{"formula": "DyMg2Ir3", "sg": "P-3m1", "xc": "GGA-PBEsol", "remark": "4f levels left out", "theoretical Eg [eV]": 0.00}
{"formula": "La3Be2P4N11", "sg": "P4bm", "xc": "HSE", "theoretical Eg [eV]": 3.93}
{"formula": "CuZr2N3", "sg": "R-3m", "xc": "HSE", "theoretical Eg [eV]": 2.36}
{"formula": "Li2In2BiSb", "sg": "#129", "xc": "r²SCAN+rVV10", "theoretical Eg [eV]": 0.00}
{"formula": "PbCuCrS3", "sg": "#62", "xc": "r²SCAN+rVV10", "theoretical Eg [eV]": 0.61}
{"formula": "cubic Ag2O", "sg": "#224", "xc": "HSE", "theoretical Eg [eV]": 1.17, "observed": "band gap 1.34 eV (powder, UV-Vis diffuse reflectance)"}
{"formula": "Lu4HfGe2O12", "sg": "#8", "xc": "HSE", "theoretical Eg [eV]": 5.89}
{"formula": "LiSrYH4F2", "sg": "#107", "xc": "HSE", "theoretical Eg [eV]": 2.10}
{"formula": "NdN", "sg": "P63mc", "xc": "HSE", "remark": "4f levels left out", "theoretical Eg [eV]": 2.26}
{"formula": "Au3TiTa3O11", "sg": "#167", "xc": "HSE", "theoretical Eg [eV]": 1.81}
{"formula": "WO3", "sg": "#27", "xc": "HSEsol", "theoretical Eg [eV]": 3.08, "observed": "WO3 (phase not stated): band gap 2.7 eV (indirect, approximate)"}
{"formula": "Tl2SrO2", "sg": "#164", "xc": "r²SCAN", "theoretical Eg [eV]": 2.08}
{"formula": "CdIn2GeN4", "sg": "Cmc21", "xc": "r²SCAN", "theoretical Eg [eV]": 0.29}
{"formula": "InGeAsS", "sg": "#186", "xc": "r²SCAN+rVV10", "theoretical Eg [eV]": 0.89}
{"formula": "KNaSb2Se4", "sg": "P2/c", "xc": "r²SCAN+rVV10", "theoretical Eg [eV]": 1.04}
{"formula": "ordered Rb2Mg1.5Hg1.5Te4", "sg": "#2", "xc": "HSE", "theoretical Eg [eV]": 2.31}
{"formula": "Au2SbAsTe2", "sg": "#14", "xc": "r²SCAN+rVV10", "theoretical Eg [eV]": 0.37}
{"formula": "calcite-type GaBO3", "sg": "R-3c", "xc": "HSE", "theoretical Eg [eV]": 6.24}
{"formula": "HBr", "sg": "#62", "xc": "HSE", "theoretical Eg [eV]": 5.96}
{"formula": "Mg2HgTe3", "sg": "#119", "xc": "HSE", "theoretical Eg [eV]": 1.81}
{"formula": "BiSbTe3", "sg": "#10", "xc": "HSE", "theoretical Eg [eV]": 0.64}
{"formula": "Be5PtTe6", "sg": "#164", "xc": "HSE", "theoretical Eg [eV]": 0.00}
{"formula": "MgCd2As2", "sg": "#142", "xc": "HSE", "theoretical Eg [eV]": 0.76}
{"formula": "Pd2Ga2O7", "sg": "P2/m", "xc": "HSE", "theoretical Eg [eV]": 1.88}